* Br4CsInK2 in I4/mmm, at 4 GPa: r2SCAN meta-GGA volume 34 Å³/atom
* SrCuZnGe2 in I-4m2: r2SCAN+SOC volume 19 Å³/atom
* AgCu2Pt2 in I4mm: PET-OMat-S (machine-learned potential) volume 14 Å³/atom
* C6H10Br2N2Pt in P21/c, at 4 GPa: r2SCAN+D3(BJ) (remark: doubtful: the cell isn't fully relaxed) volume 10 Å³/atom; vs expt.: C6H10Br2N2Pt (P21/c) at ambient pressure: volume 12.18 Å³/atom (190 K, diffraction)
* AsAuSb in P213, at 2 GPa: N12 volume 22 Å³/atom
* NbSn in I4/mmm, -0.8% uniaxial deformation along [001]: SevenNet-0 (machine-learned potential) volume 23 Å³/atom
* HfAu2 in I4/mmm: DFT (PBEsol) volume 18 Å³/atom
* SrMg4Ag5 in P4/mmm: r2SCAN meta-GGA volume 20 Å³/atom